TiAu2Sn (P4/mmm) by DFT (PBEsol) -> volume 17.8 Å³ per atom
Mg4GeSe5 (I4/m) by HSEsol -> volume 20.4 Å³ per atom
CuRh2Mo (I4/mmm) by vdW-DF3-opt1 -> volume 13.5 Å³ per atom
AuPdAgLa (Pmmm) by DFT-LDA -> volume 19.8 Å³ per atom
rocksalt zinc telluride (Fm-3m) by r2SCAN meta-GGA -> volume 23.5 Å³ per atom; vs expt.: ZnTe (F-43m): volume 28.22 Å³/atom (diffraction)
Ga4V2Zr (I4/mmm) by DFT (PBEsol) -> volume 15.0 Å³ per atom
CuCrNb2 (Fm-3m) by DFT-LDA -> volume 14.3 Å³ per atom
Pd8Zn (I4/mmm) by DFT (PBEsol) -> volume 14.4 Å³ per atom
Pd7Co (Fm-3m) by DFT (PBEsol) -> volume 14.2 Å³ per atom
Al2Ga2In3P7 (I-4m2) by DFT (PBEsol) -> volume 22.4 Å³ per atom
NiRh3Ca2 (R-3m), -1% uniaxial strain parallel to [1-100] by r2SCAN+rVV10 -> volume 16.6 Å³ per atom
In5NP4 (Imm2) by DFT (PBEsol) -> volume 23.1 Å³ per atom
Ca3SiO (Imma) by DFT (PBEsol) -> volume 20.2 Å³ per atom; vs expt.: Ca3SiO (Pnma): volume 20.98 Å³/atom (diffraction)
ordered ZrPtGa0.5Al0.5 (P-6m2) by DFT (PBEsol) -> volume 16.8 Å³ per atom
Al5N2P2As (R3m), -2% uniaxial strain along [1-100] by r2SCAN+rVV10 -> volume 16.3 Å³ per atom
Co2CaP2 (I4/mmm) by r2SCAN meta-GGA -> volume 14.0 Å³ per atom